Simulation summary

AlZnScO₄ (Imma, No. 74) by r2SCAN → calculated smallest direct gap 4.046 eV
K₄OBrI (I4mm, No. 107) by r²SCAN+D3(BJ)-ATM → calculated smallest direct gap 1.621 eV
Fr₂AsOCl₄F (I4mm, No. 107) by PBEsol+SOC → calculated smallest direct gap 2.055 eV
PbIn₂Br₂I₂ (C2/m, No. 12), +0.8% isotropic strain within the (100) plane by HSE06 → calculated smallest direct gap 2.236 eV
CdSiN2 (I-42d), -1.5% biaxial strain in the (001) plane by WC → calculated smallest direct gap 2.299 eV
AlInBAs₃ (Pmn2₁, No. 31), lattice fixed to that of InAlBP₃ by HSE06 → calculated smallest direct gap 0.734 eV
ordered Sc₀.₅In₀.₅N (Pmmm, No. 47) by HSE06 → calculated smallest direct gap 2.428 eV
GaSc₅N₆ (P2/m, No. 10) by r²SCAN0 → calculated smallest direct gap 2.323 eV
ordered Mg₀.₂₅Zn₀.₇₅Te (P4̄3m, No. 215), -1.5% isotropic strain within the (110) plane by rSCAN → calculated smallest direct gap 1.833 eV; vs experimental value: unstrained Mg0.25Zn0.75Te (alloy, F-43m): band gap = 2.4 eV (UV-vis-NIR transmittance)
AgCNS (R3m, No. 160), uniaxial ε_[11̄00] = +1.5%, ε_⊥ = 0 by DSH → calculated smallest direct gap 5.299 eV
PdNa₂ClBr₃ (Amm2, No. 38) by M06 → calculated smallest direct gap 2.892 eV
MgCaSe₂ (P4/mmm, No. 123), under biaxial strain of -1.5% in the (100) plane, other dimensions fixed by GLLB-SC → calculated smallest direct gap 3.511 eV
Ti3S4Se2 (Cm) by HSE06 (remark: doubtful) → calculated smallest direct gap 0.549 eV
ordered Ge₀.₅Si₀.₅C (R3m, No. 160), pressurized to 10 GPa by HSE12s → calculated smallest direct gap 2.909 eV
HfSSe (Pnma, No. 62) by r²SCAN-L → calculated smallest direct gap 1.199 eV
GePbS4 (I-4) by TASK → calculated smallest direct gap 1.719 eV